First-principles data

[r2SCAN+U] MnSe2O5 [C2/c]: formation energy = -1.2 eV per atom
[r2SCAN+U] Cr2Al3Na5O10 [P-1]: largest atomic moment = 2.45 μB, magnetisation = 0.00 T, lead of parallel spins over the best other order = -10 meV per magnetic atom
[DFT (r2SCAN)] potassium lanthanum tetrafluoride [R-3m]: formation energy = -4.0 eV per atom
[r2SCAN+rVV10] caesium hexafluorophosphate [R-3m]: density = 3.65 g/cm³, energy above competing phases = 6 meV/atom, cohesive energy = 4.28 eV/atom
[DFT (r2SCAN)] Ti3Bi2La2O12 [Fmm2]: density = 7.01 g/cm³, energy above competing phases = -2 meV/atom, cohesive energy = 6.18 eV/atom
[DFT (PBE)] LuB2C2 [P4/mbm]: volume = 10 Å³ per atom [measured: volume = 9.76 Å³/atom (diffraction)]
[DFT (r2SCAN)] Re6SiB2 [Pbcn]: bulk modulus = 370 GPa
[r2SCAN+U] elpasolite CrNaRb2F6: volume = 15 Å³ per atom [measured: volume = 14.91 Å³/atom (diffraction)]
[r2SCAN+U] MnSi2B2O8 [P-3]: net magnetic moment = 0.0 μB per atom
[r2SCAN+rVV10] EuLiAs [P-6m2]: largest atomic moment = 6.87 μB, magnetisation = 1.24 T, size of the spin polarisation at Fermi level = 100 %, lead of parallel spins over the best other order = 8 meV per magnetic atom
[DFT (r2SCAN)] NaZn2AlS4 [I-4]: density = 3.04 g/cm³, energy above competing phases = 72 meV/atom, cohesive energy = 3.56 eV/atom
[DFT (r2SCAN)] ScPdAgSi2 [I-4m2], no spin: formation energy = -0.5 eV per atom